Computed values

At the LDA level, InNaO2 (R-3m) shows a volume of 15.0 Å³ per atom. According to PBE, SnNa4S4 (P-421c) (-2% axial strain in the [110] direction) has a volume of 24.2 Å³ per atom. According to PBEsol, Ti3MoN2 (Imm2) (-1.5% uniaxial strain along [001]) has a volume of 12.1 Å³ per atom. At the PBE level, SnNi2Dy2 (P4/mbm) shows a volume of 19.8 Å³ per atom. At the MACE-MPA-0+D3(BJ) (machine-learned potential) level, Zr2SrCaO6 (Cmmm) shows a volume of 13.8 Å³ per atom. According to PET-OMat-S (machine-learned potential), Pb2SSe (P4/mmm) has a volume of 28.6 Å³ per atom. According to LDA, cinnabar (HgS) (P3221) has a volume of 21.9 Å³ per atom. In the lab, it shows a volume of 23.55 Å³/atom (diffraction). According to PBEsol, AlGaN2 (Pmn21) has a volume of 10.9 Å³ per atom. At the r2SCAN+D3(BJ) level, 2H-SiC (input structure: wurtzite (B4)) shows a volume of 10.3 Å³ per atom. As measured, it has a volume of 10.34 Å³/atom (diffraction). At the PBE level, MoW2O9 (P-3m1) shows a volume of 14.0 Å³ per atom. According to PBEsol, NbSnPb2O6 (P4/mmm) has a volume of 13.5 Å³ per atom. At the MACE-MPA-0+D3(BJ) (machine-learned potential) level, AlGaIn2O6 (R3) (-1.5% axial strain in the [11-20] direction) shows a volume of 10.7 Å³ per atom. According to rev-vdW-DF2, Sn8S3Se3Te2 (Pm) (+3% axial strain in the [100] direction) has a volume of 28.2 Å³ per atom. At the PET-MAD-S 1.6 (machine-learned potential) level, C54 TiSi2 (+2.4% axial strain in the [010] direction) shows a volume of 14.1 Å³ per atom. Experiment gives unstrained TiSi2 (Fddd) a volume of 14.14 Å³/atom (diffraction). At the PBE+D3(BJ) level, Hf2ZrNbS8 (P-3m1) (-3% biaxial strain in the (0001) plane) shows a volume of 19.7 Å³ per atom. At the LDA level, cubic TiBaO3 shows a volume of 12.3 Å³ per atom. Experimentally, it has a volume of 13.14 Å³/atom (298 K, diffraction). According to r2SCAN, V3TiO8 (P2/m) ((001) biaxial strain, ε = -0.5%) has a volume of 9.9 Å³ per atom. At the r2SCAN level, alpha-GaN shows a volume of 11.4 Å³ per atom. As measured, it has a volume of 11.52 Å³/atom (diffraction). According to PET-OMat-S (machine-learned potential), Al2Sc3N5 (R-3m) ((0001) biaxial strain, ε = -1.5%) has a volume of 10.0 Å³ per atom. At the PBEsol level, zircon-type ScPO4 (I41/amd) (-1.5% axial strain in the [110] direction) shows a volume of 10.4 Å³ per atom. As measured, unstrained ScPO4 (I41/amd) has a volume of 10.43 Å³/atom (diffraction). At the PET-OMat-S (machine-learned potential) level, YSc4N5 (R-3m) shows a volume of 12.2 Å³ per atom. At the PBE level, WMo3Ru4 (P-6m2) shows a volume of 14.8 Å³ per atom. At the PET-OMAD-S (machine-learned potential) level, TaTiSiGe (Pmmm) (-2% axial strain in the [100] direction) shows a volume of 15.4 Å³ per atom. At the PBE level, ZrSiGe2 (P-4m2) shows a volume of 25.5 Å³ per atom. According to PET-MAD-S 1.6 (machine-learned potential), CsCl-type HgLa has a volume of 29.7 Å³ per atom. As measured, HgLa (Pm-3m) has a volume of 28.85 Å³/atom (diffraction). According to WC, MoWN2 (Pmc21) ((010) biaxial strain, ε = -1.6%) has a volume of 9.9 Å³ per atom. At the LDA level, chalcopyrite InAgSe2 (I-42d) shows a volume of 26.7 Å³ per atom. Measurements on it find a volume of 27.00 Å³/atom (diffraction). According to PET-OMat-S+D3(BJ) (machine-learned potential), AuK5O2I2 (Pbam) (under 4 GPa pressure) has a volume of 24.4 Å³ per atom. When AuK5O2I2 (Pbam) at ambient pressure is measured, the volume is 27.84 Å³/atom (diffraction). According to PBE, RbCsGeBr3I3 (C2) has a volume of 39.9 Å³ per atom. At the PBE+U level, Mn3BiO6 (P63mc) shows a volume of 12.5 Å³ per atom. According to SevenNet-l3i5 (machine-learned potential), K4SiCO6 (C2) (under 8 GPa pressure) has a volume of 14.7 Å³ per atom. According to PBE, NaGe3P3 (Pmc21) (-1% biaxial strain in the (001) plane) has a volume of 23.2 Å³ per atom. In experiments on unstrained NaGe3P3 (Pmc21), the volume is 22.51 Å³/atom (93 K, diffraction).